In the lab, CsCu5S3 (Pmma) shows a band gap of 1.41 eV (UV-vis diffuse reflectance).
Task: estimate the hybrid DFT (HSE06) result for CsCu5S3 in Pmma.
Answer: calculated least direct gap 1.24 eV

Q: What does DFT (r2SCAN) give for BiMnTaO6 in P312?
A: The calculated band gap is 1.61 eV.

Q: What does DFT (r2SCAN) give for TlTaF6 in #132?
A: The calculated band gap is 5.29 eV.

Task: estimate the DFT (r2SCAN) result for Sr2LaTi2O7 in #107 (remark: the magnetic order is undecided).
Answer: largest atomic moment 0.33 μB, magnetisation 0.00 T, size of the spin polarisation at Fermi level 0.0 % and lead of parallel spins over the best other order -1 meV per magnetic atom

Q: What does DFT (r2SCAN) give for CoBeB in #189?
A: The largest atomic moment is 0.72 μB and the size of the spin polarisation at Fermi level is 14 %.

Task: estimate the DFT (r2SCAN) result for Mn4Rh3Te4 in P-43m.
Answer: calculated band gap 0.00 eV

Task: estimate the r2SCAN0 result for AlBO3 in #15.
Answer: formation energy -2.98 eV per atom

When NaSbO3 (R-3) is measured, the density is 4.95 g/cm³ (brizziite, calculated from X-ray cell).
Q: What does DFT (r2SCAN) give for ilmenite NaSbO3?
A: The density is 4.94 g/cm³ and the cohesive energy is 4.22 eV/atom.